compound	space group	theory	result	lab value
LiYF4	I41/a	r2SCAN0	lattice constant a 5.135 angstrom; unit-cell edge length c 10.682 angstrom	a = 5.155 Å (scheelite, single crystal)
rock-salt MgS	-	HSE06	lattice constant a 5.199 angstrom	a = 5.19 Å (NaCl, 298 K)
ErSi	No. 63	optB88-vdW	lattice constant a 4.228 angstrom; lattice parameter b 10.420 angstrom; unit-cell edge length c 3.803 angstrom	a = 4.19, b = 10.35, c = 3.78 Å (diffraction, on the paper's own axes)
K₂SiO₃	No. 14	r2SCAN+D4	lattice constant a 6.246 angstrom; lattice parameter b 12.706 angstrom; unit-cell edge length c 15.694 angstrom; crystallographic angle β 107.39 °	-